Computed values

Calculations on NbTaK2O6 (space group #99) with SevenNet-l3i5+D3(BJ) (machine-learned potential) yield an average volume per atom of 13.1 A^3/atom.
Calculations on tolbachite (CuCl2) (space group C2/m) with rev-vdW-DF2 yield an average volume per atom of 21.4 A^3/atom. Experimentally, it has a volume of 21.92 Å³/atom (diffraction).
Calculations on NiAs-type MgSe (space group P63/mmc) with PBE yield an average volume per atom of 21.5 A^3/atom.
Calculations on ordered Ge0.75Si0.25 (space group #186) with Tersoff (force field) yield an average volume per atom of 21.9 A^3/atom.